Calculated properties

TiGeO₄ (space group Cmmm) by DFT-HSE06 -> calculated energy band gap 2.90 eV
DySbTe₃ (space group R3m) by HSE06+D3 (remark: 4f levels left out) -> calculated energy band gap 0.78 eV
SrGa₂O₄ (strontium gallate) (space group P2₁/c) by DFT-HSE06 -> calculated energy band gap 4.92 eV; vs experiment: SrGa2O4 (phase not stated): optical gap 4.7 eV (optical absorption)
CdZn₃Au₂Ga₂S₈ (space group P1) by DFT-r2SCAN -> calculated energy band gap 1.97 eV
KLi2As (space group Pmmn) by DFT-HSE06 -> calculated energy band gap 1.44 eV
L-Mg₂NF by DFT-HSE06 -> calculated energy band gap 3.48 eV
rock salt calcium polonide by DFT-HSE06 -> calculated energy band gap 2.12 eV
Rb2AlH2F3 (space group Cmmm) by an optimally tuned hybrid with spin-orbit coupling -> calculated energy band gap 8.58 eV
BaCaPd (space group P21/c) by DFT-r2SCAN -> calculated energy band gap 0.00 eV
NiSn(BO₃)₂ (space group R3̄) by r²SCAN+U -> calculated energy band gap 3.97 eV
La3Cu3Bi4 (space group I-43d) by DFT-HSE06 -> calculated energy band gap 0.53 eV
AlSnF₅ (space group Immm) by r²SCAN+rVV10 -> calculated energy band gap 4.01 eV
YBi3O6 (space group R-3) by DFT-HSE06 -> calculated energy band gap 3.51 eV
Ra₂BaO₃ (space group P3̄m1) by DFT-HSE06 -> calculated energy band gap 3.18 eV
Gd2MoO6 (space group C2/c) by DFT-HSE06 -> calculated energy band gap 3.46 eV; vs experiment: band gap 3.28 eV (powder, absorption edge from reflection spectrum)
Cd₆FeO₈ (space group I4/mmm) by DFT-r2SCAN -> calculated energy band gap 0.47 eV
In₂GeSe (space group I4̄2d) by DFT-HSE06 -> calculated energy band gap 0.39 eV
Rb₂SiS₃ (space group C2/m) by DFT-r2SCAN -> calculated energy band gap 3.27 eV
Hg₃ZnTe₄ (space group I4̄2m) by DFT-HSE06 -> calculated energy band gap 0.40 eV
Ba4Zr3O10 (space group I4/mmm) by DFT-HSE06 -> calculated energy band gap 4.69 eV
CuHg₂GaS₄ (space group I4̄) by r²SCAN+rVV10 -> calculated energy band gap 0.19 eV
Ca₁₄HgZnO₁₆ (space group P4/mmm) by DFT-HSE06 -> calculated energy band gap 2.77 eV
Ge(TeO₃)₂ (space group P2₁/c) by DD-r²SCANH with spin-orbit coupling -> calculated energy band gap 6.69 eV
Mg3CdS4 (space group P-43m) by DFT-HSE06 -> calculated energy band gap 3.81 eV
Ag₃InGa₂Se₆ (space group I4̄) by DFT-HSE06 -> calculated energy band gap 1.23 eV
CaHfO3 (space group Cmcm) by DFT-HSE06 -> calculated energy band gap 4.70 eV
chalcopyrite BeSiAs₂ by DD-RSH-CAM with spin-orbit coupling -> calculated energy band gap 1.58 eV
Li₂SnS₃ (space group C2/c) by DFT-HSE06 -> calculated energy band gap 2.30 eV; vs experiment: band gap 2.38 eV
defect chalcopyrite CdGa2Te4 (space group I-4) by DD-RSH-CAM with spin-orbit coupling -> calculated energy band gap 1.91 eV
ZnSnF₄ (space group Cmc2₁) by r²SCANh -> calculated energy band gap 5.25 eV
Cu₂CdSiSeS₃ (space group Cm) by DFT-HSE06 -> calculated energy band gap 2.10 eV
Ba₂Zr₇O₁₆ (space group R3̄) by DFT-HSE06 -> calculated energy band gap 5.43 eV